Simulation summary

pyrite-type PbO2 (space group Pa-3) by AM05 -> volume 13.0 Å³/atom; vs experiment: PbO2 (P42/mnm): volume 13.87 Å³/atom (diffraction)